First-principles data

tetragonal ordered TiIn₀.₅Al₀.₅ [P4/mmm]; PBEsol; V/N 17 Å^3/atom
VMnRuZn [F-43m]; r2SCAN+rVV10 (remark: doubtful); V/N 13 Å^3/atom
monoclinic Sr₅Sn₂ [C2/c]; PBEsol; V/N 41 Å^3/atom
Ti5Nb2 [C2/c]; MACE-MPA-0 (machine-learned potential); V/N 17 Å^3/atom
tetragonal AuCuIn₄ [P4/mmm]; SevenNet-l3i5 (machine-learned potential); V/N 23 Å^3/atom
Zr2TaSi2 [P4/mbm]; PBEsol; V/N 17 Å^3/atom
triclinic Zn₃CdHg₂S₆ [P1]; PBEsol; V/N 22 Å^3/atom
alpha′-Ag₃In [Pm-3m]; BEEF-vdW; V/N 20 Å^3/atom; vs expt.: volume 17.79 Å³/atom (diffraction)